Computed values

With r2SCAN, we obtain for the (110) surface of PtSn4 in Ccce (11.2 Å film) a work function of 4.21 eV. Experimentally, PtSn4 (orthorhombic PtSn4, Ccce) has a work function of 4.7 eV (film, (010) face, photoemission secondary electron cut-off).

With PBEsol, we obtain for the tetragonal tantalum molybdenum nitride TaMoN (100) surface in P4/nmm (7.7 Å thick layer) a work function of 4.04 eV.